First-principles data

With DFT (r2SCAN), we obtain for RhNiCa₂Si₂ (P-4m2) an ε_2^inter(3 eV) of 11 and an ε_2^inter(5 eV) of 5.7.

With DFT (r2SCAN), we obtain for MgAu2Zn2Ga2 (C2/m) a n(Au 5d) per atom summed over filled states of 9.6, a gold 5d band centre (filled states only, Fermi level at zero) of -5.74 eV, a n(Zn 3d) per atom summed over filled states of 10, a zinc 3d band centre (filled states only, Fermi level at zero) of -7.81 eV, a n(Ga 4s) per atom summed over filled states of 1.5 and a gallium 4s band centre (filled states only, Fermi level at zero) of -6.87 eV.

Calculations on In₂Ag₇Mg₂ (Imm2) with DFT (r2SCAN) yield a plasma frequency of 5.81 eV, a Fermi-surface rms average of v_F of 9.49 ×10⁵ m/s, an electrical resistivity times electron MFP of 14.7 ×10⁻¹⁶ Ω m², a smallest principal plasma frequency of 4.88 eV, a plasma frequency along the direction where it is highest of 6.85 eV and a best-axis ρλ of 11.2 ×10⁻¹⁶ Ω m².

With r2SCAN+rVV10, we obtain for Ta₂Ba₃S₇ (Cmmm) a Fermi-level density of states of 0.26 per eV per atom.

With r2SCAN+rVV10, we obtain for PHSeS (P1) a cell volume per atom of 19.5 Å³/atom.

With r2SCAN+U, we obtain for RaSm2Mn2O7 (I4/mmm) (remark: 4f levels left out) a calculated band gap of 0.00 eV.

With DFT (r2SCAN), we obtain for ZnFe₄Hf (F-43m) an ε_2^inter(0.5 eV) of 78, an ε_2^inter(0.75 eV) of 88, an ε_2^inter(1 eV) of 47, an ε_2^inter(1.25 eV) of 38, an ε_2^inter(1.5 eV) of 30 and an ε_2^inter(2 eV) of 19.

With r2SCAN+rVV10, we obtain for cobalt(II) sulfide (C2/m) a Fermi-level density of states of 0.46 per eV per atom.

With DFT (r2SCAN), we obtain for In₂P₂O₇ (P2₁/c) a cell volume per atom of 14.7 Å³/atom. As measured, In2P2O7 (P21/c) has a volume of 14.54 Å³/atom (diffraction).

Calculations on SnAg₅Y₆ (Immm) with DFT (r2SCAN) yield a wavelength of the reflectance dip of 420 nm and a reflectivity at the dip wavelength of 35 %.

Calculations on NdIrH6 (R-3m) with DFT (r2SCAN) yield a shortest Ir–H distance of 1.65 Å and a shortest Nd–H distance of 2.53 Å.

With DFT (r2SCAN), we obtain for IrNi (R-3m) a mean Ni Bader volume of 11.0 Å^3 and a mean Ir Bader volume of 14.4 Å^3.

With r2SCAN+U, we obtain for Co2Sc2O7 (I41/a) a C16 of 0.6 GPa.

Calculations on Ag5Br2F5 (P-1) with DFT (r2SCAN) yield a hole mass 18° off the c-axis of 2.1 m0, an effective mass of holes at 34° to the bc-plane normal of 3.9 m0 and an effective hole mass 6° away from the [1−10] direction of 6.8 m0.

Calculations on C₁₂H₁₂Cl₄Cu₂N₆ (C2/c) with r2SCAN+rVV10 yield a cell volume per atom of 11.4 Å³/atom.

With DFT (r2SCAN), we obtain for Ru₃Ta (I4/mmm) (remark: metallic, and in good metals electrons carry most of the heat) an electronic thermal conductivity κ_e at 300 K estimated using the Wiedemann-Franz law of 34 W/mK, a B/G of 2.14, a P-wave velocity V_P of 5.89 km/s, a transverse speed of sound of 3.16 km/s, a Debye-averaged speed of sound of 3.53 km/s, a θ_D of 431 K and a κ_L,min of 1.1 W/mK.

Calculations on ZrZnMgO₄ (Imma) with DFT (r2SCAN) yield a magnitude of C_Q(Zn) of 7.56 MHz, a highest zero-field quadrupole resonance frequency of the Zn nuclei of 2.11 MHz, an electric field gradient (EFG) V_zz at zirconium nuclei of -6.82 ×10²¹ V/m², a quadrupole asymmetry parameter for zirconium of 0.84, a magnitude of C_Q(Zr) of 29.0 MHz and a highest zero-field quadrupole resonance frequency of the Zr nuclei of 7.88 MHz.

Calculations on BiTl₂KCl₆ (R3) with r2SCAN+rVV10 yield an electron density-of-states effective mass of 1.3 m0, an effective conduction band density of states (300 K) of 3.5e+19 per cm³, an energy separation to the next conduction band of 0.73 eV, an effective hole mass of 4.3 m0, a valence band DOS mass of 5.1 m0 and a hole effective density of states (Nv) at 300 K of 2.9e+20 per cm³.

With r2SCAN+rVV10, we obtain for CuGeSe₃ (C2/m) a selenium 4p band centre (filled states only, Fermi level at zero) of -3.21 eV.

Calculations on Rh₅CrAs (P4/mmm) with DFT (r2SCAN) yield a resistivity–mean free path product along the worst axis of 15.5 ×10⁻¹⁶ Ω m².

Calculations on Sc4C2Sb (Cmcm) with DFT (r2SCAN) yield a Fermi-level density of states of 0.32 per eV per atom.

With DFT (r2SCAN), we obtain for ZnPtPdMn (I-4m2) a DOS at the Fermi level (SOC included) of 0.16 per eV per atom.

With DFT (r2SCAN), we obtain for Mg2IrZn2 (C2/c) an electric field gradient (EFG) V_zz at magnesium nuclei of 1.99 ×10²¹ V/m², a quadrupole asymmetry parameter for magnesium of 0.83, a magnitude of C_Q(Mg) of 9.57 MHz, a highest zero-field quadrupole resonance frequency of the Mg nuclei of 2.60 MHz, an electric field gradient (EFG) V_zz at zinc nuclei of 6.54 ×10²¹ V/m² and a quadrupole asymmetry parameter for zinc of 0.76.

With r2SCAN shifted to the HSE06 gap, we obtain for V₂PaRbO₈ (P-3m1) a photon energy hν at the 1 per micron onset of direct absorption of 4.78 eV, a calculated offset of the absorption onset above the band gap of 0.07 eV, a photon energy hν at the 10 per micron onset of direct absorption of 4.84 eV, an α at 589 nm (direct transitions only) of 0.00 per μm and an ideal solar cell efficiency η (thickness L = 0.5 μm, direct absorption) of 0.0 %.